Calculated properties

When hexagonal LaMgPd (P-62m, no. 189) is calculated with r²SCAN, the first-neighbor distance r(Mg–Pd) is 2.75 angstrom and the first-neighbor distance r(La–Pd) is 3.12 angstrom.
We ran r²SCAN on monoclinic Cu2NiSnS4 (C2, no. 5) and found that its C46 is -6.7 GPa.
We ran r2SCAN+U on triclinic Co2MnTi3(PO4)6 (P1, no. 1) and found that its electron DOS mass mde is 12 m₀, its effective density of states in the conduction band at room temperature is 1.1e+21 cm^-3, its ΔE to next CB (same spin) is 0.00 eV, its hole DOS mass mdh is 21 m₀, its valence-band effective DOS at room temperature is 2.4e+21 cm^-3 and its spacing between the uppermost valence band and the next one of like spin is 0.00 eV.
When Sc4Pd2CuAu (R-3m) is calculated with r²SCAN, the mean imaginary part of the interband dielectric function from 800 to 2500 nm is 13.
We ran r²SCAN on rhombohedral Rh3Zn2Si2 (R-3m, no. 166) and found that its ε2^inter(3 eV) is 7.4 and its ε2^inter(5 eV) is 8.2.
We ran HSE on FeB2 (Pnma) and found that its calculated smallest direct gap is 1.40 eV and its calculated band gap with SOC is 1.18 eV.
We ran r2SCAN+rVV10 on hexagonal Ba2Mg2Sb2O (P63/mmc, no. 194) and found that its energy separation ΔE to the next valence band is 0.00 eV.
Experimentally, CaFe2O4 (Pnma) has a bulk modulus of 159 GPa (single crystal, single-crystal X-ray diffraction under pressure). We ran r2SCAN+U on orthorhombic CaFe2O4 (Pnma, no. 62) and found that its first-order pressure coefficient of the electronic gap is -8.4 meV/GPa, its calculated derivative of the band gap with respect to ln V is 1.49 eV, its calculated direct-gap volume deformation potential aV is 1.42 eV, its logarithmic volume derivative of the magnetic moment is 0.08 and its B is 179 GPa.